Simulation summary

Task: estimate the WC result for SrCu2O2 (I41/amd).
Answer: calculated band gap E_g 1.8 eV
Measurements on it find a band gap of 3.2 eV (p-type).

Task: estimate the DFT-PBEsol result for CuAg2Al3O6 (C2/m).
Answer: calculated band gap E_g 1.6 eV

Q: What does DFT-HSE06 give for Gd3ScO (Pm-3m) (4.5 GPa) (remark: not the ground state)?
A: The calculated band gap E_g is 0.0 eV.

Task: estimate the DFT-HSE06 result for cuprous chromite (Cmcm) (+1.5% [100] uniaxial strain).
Answer: calculated band gap E_g 3.3 eV
As measured, unstrained CuCrO2 (R-3m) has a band gap of 3.2 eV.

Task: estimate the WC result for BaMgBiF (P4/nmm) (+1% biaxial strain in the (001) plane).
Answer: calculated band gap E_g 1.0 eV
In the lab, unstrained BaMgBiF (LaOAgS-type (1111) tetragonal, P4/nmm) shows a band gap of 0.9 eV (powder, diffuse reflectance).

Task: estimate the HSE06+D3(BJ) result for In3GaS4 (R3m) (on the lattice of In3GaSe4).
Answer: calculated band gap E_g 1.3 eV

Task: estimate the r2SCAN+SOC result for LaAgPt2Al2 (Cccm).
Answer: calculated band gap E_g 0.0 eV

Task: estimate the HISS result for KInC2O6 (R-3) (+1.6% (0001) biaxial strain).
Answer: calculated band gap E_g 6.6 eV

Q: What does HISS+SOC give for Rb2Li4PSb (Pmm2)?
A: The calculated band gap E_g is 1.4 eV.

Task: estimate the DFT-HSE06 result for SnPb5SiC (I-4).
Answer: calculated band gap E_g 0.0 eV

Q: What does DFT-HSE06 give for KAlSiO4 (I-4) (under biaxial strain of +3.6% in the (110) plane, other dimensions fixed)?
A: The calculated band gap E_g is 6.0 eV.

Q: What does RS-DDH give for Hf3TiO8 (C2/m) (-2.4% biaxial strain in the (001) plane)?
A: The calculated band gap E_g is 4.7 eV.

Task: estimate the DFT-HSE06 result for BeHg3S2Se2 (Fmm2) (+1% (001) biaxial strain).
Answer: calculated band gap E_g 1.0 eV

Task: estimate the PBE0 result for KAlSeS (C2).
Answer: calculated band gap E_g 4.7 eV

Q: What does r2SCAN0 give for Ga2Al2N3P (Cmm2)?
A: The calculated band gap E_g is 1.8 eV.

Q: What does WC give for BeHgGeTe4 (I-4)?
A: The calculated band gap E_g is 0.0 eV.

Task: estimate the DFT-HSE06 result for MgCu3 (I4/mmm).
Answer: calculated band gap E_g 0.0 eV

Q: What does r2SCAN+rVV10 give for chalcopyrite cadmium silicon arsenide (+1% (100) biaxial strain)?
A: The calculated band gap E_g is 1.0 eV.
As measured, unstrained CdSiAs2 (I-42d) has a band gap of 1.6 eV.

Task: estimate the DD-r2SCANH result for MgZnS2 (I-42d).
Answer: calculated band gap E_g 4.8 eV

Q: What does r2SCANh give for ordered Cs0.5K0.5HBr2 (I422) (cell parameters taken from CsKH2Cl4)?
A: The calculated band gap E_g is 5.9 eV.

Task: estimate the B3PW91 result for LaBiO2Te (I4mm).
Answer: calculated band gap E_g 1.8 eV

Task: estimate the HSEsol result for RePd8 (I4/mmm).
Answer: calculated band gap E_g 0.0 eV

Q: What does evGW@r2SCAN give for ordered Sc0.625In0.375N (Pmmm)?
A: The calculated band gap E_g is 1.9 eV.

Task: estimate the DFT-HSE06 result for YSc2Rh3Ni6 (C2/m) (remark: doubtful: it relaxed to a cell whose proportions differ from the given one's by over 8%).
Answer: calculated band gap E_g 0.0 eV

Q: What does DFT-HSE06 give for AlBN2 (P3m1)?
A: The calculated band gap E_g is 5.5 eV.

Task: estimate the HLE17 result for HfZr2TiO8 (Cmm2).
Answer: calculated band gap E_g 2.5 eV

Task: estimate the PBEsol+DMFT result for Hf5Mo (Cmmm).
Answer: calculated band gap E_g 0.0 eV

Task: estimate the optB88-vdW result for ScRuCo2C (P4/mmm).
Answer: calculated band gap E_g 0.0 eV

Task: estimate the DFT-HSE06 result for ZrRhSb (F-43m).
Answer: calculated band gap E_g 1.6 eV

Q: What does DFT-PBEsol give for K2TlTaSe4 (I-42m)?
A: The calculated band gap E_g is 2.0 eV.

Q: What does DD-r2SCANH give for delafossite silver gallium oxide (R-3m) (+1% [11-20] uniaxial strain)?
A: The calculated band gap E_g is 2.5 eV.
In experiments on unstrained AgGaO2 (3-layer polytype, R-3m), the band gap is 2.5 eV (powder, diffuse reflectance).

Task: estimate the SOGGA11-X result for SrZn2P2 (P-3m1).
Answer: calculated band gap E_g 3.1 eV
Measurements on it find an optical gap of 1.7 eV (an indirect gap, at an unstated temperature, from a diffuse-reflectance Tauc plot, on a powder).